First-principles data

| formula | symmetry | case | experiment | theory | calculated Eg [eV] |
|---|---|---|---|---|---|
| K3Ag3As2 | R-3m | - | - | HSE06 | 1.72 |
| sphalerite-type cadmium selenide | - | - | band gap 1.7 eV (sphalerite, 300 K, direct) | HSE06 | 1.48 |
| tungsten diphosphide | No. 36 | +1% biaxial strain in the (001) plane | unstrained WP2 (Cmc21): band gap 0 eV (a metal, no gap) | HISS | 0.00 |
| BiSb3O8 | C2 | +2% biaxial strain in the (001) plane | - | HSE06 | 3.61 |